First-principles data

1. Cl (space group Cmce), under an applied pressure of 8 GPa: PET-OMAD-S+D3(BJ) (machine-learned potential) (remark: without LO-TO splitting) highest phonon wavenumber at q = 0 (without LO–TO splitting) 460 cm^-1; vs experimental value: Cl (Cmce) at ambient pressure: highest zone-centre phonon = 540 cm⁻¹ (15 K, Raman spectroscopy)
2. ordered Cs0.5Rb0.5Br (space group R-3m): DFT (r2SCAN) atomic volume 45.1 Å^3/atom
3. Cu2GeSSe2 (space group Imm2): r2SCAN+SOC DOS within ~0.2 eV of E_F 0.159 states/eV per atom
4. YCd2SbO6 (space group R3): SevenNet-l3i5+D3(BJ) (machine-learned potential) atomic volume 13.4 Å^3/atom
5. francium potassium chloride FrKCl2 (space group R-3m): hybrid DFT (HSE06) calculated VBM–CBM gap 5.76 eV
6. hafnium tantalum molybdenum carbide HfTa2Mo3C6 (space group P4/mmm): PET-MAD-S 1.6 (machine-learned potential) bulk modulus B 280 GPa
7. TaMo8 (space group I4/mmm), at 1.5 GPa: DFT (PBEsol) lowest optical-branch frequency at the BZ center (negative for an imaginary mode) 128.4 cm^-1
8. InAl4N4Sb (space group R3m): LAK (remark: doubtful: it includes the strain energy of another functional's geometry) ΔE_f -0.82 eV per atom
9. copper magnesium chloride Cu2MgCl4 (space group P-42m): DFT (r2SCAN) ΔE_f -1.20 eV per atom
10. SrMgYWO6 (space group Cm): TM atomic volume 12.9 Å^3/atom
11. CdZn5Se6 (space group R3m), on the lattice of CdZn5S6: r2SCAN+rVV10 calculated VBM–CBM gap 1.89 eV; vs experimental value: unstrained CdZn5Se6 (alloy, F-43m): band gap = 2.43 eV (295 K, free-exciton photoluminescence)
12. lanthanum nickel silicide LaNiSi (space group Fdd2): DFT (r2SCAN) calculated VBM–CBM gap 0.00 eV; vs experimental value: LaNiSi (I41md): band gap = 0 eV (a metal, no gap)